Calculated properties

Formula; Symmetry; Case; measured; Functional; Mean atomic volume [Å³ per atom]
CuAu-ordered Ga0.5Al0.5N; -; -; -; rSCAN; 11.0
alpha-Ti; P63/mmc; +1.6% biaxial strain in the (0001) plane; unstrained Ti (P63/mmc): volume = 17.66 Å³/atom (diffraction); GFN1-xTB (tight binding); 18.5
AuMo; #221; -; -; r²SCAN; 16.7
AuGa2; Fm-3m; at 2.5 GPa; AuGa2 (Fm-3m) at ambient pressure: volume = 18.57 Å³/atom (diffraction); GGA-PBEsol; 18.3
body-centered cubic W; -; -2% biaxial strain parallel to (111); unstrained W (Im-3m): volume = 15.85 Å³/atom (298 K, diffraction); GFN1-xTB (tight binding); 16.7
Zn2CdS3; #119; -; -; GGA-PBE; 22.0
In2BAs2Sb; #119; -; -; GGA-PBEsol; 24.5
antifluorite Na2S; -; 2 GPa; Na2S (Fm-3m) at ambient pressure: volume = 23.39 Å³/atom (diffraction); GGA-PBEsol; 21.5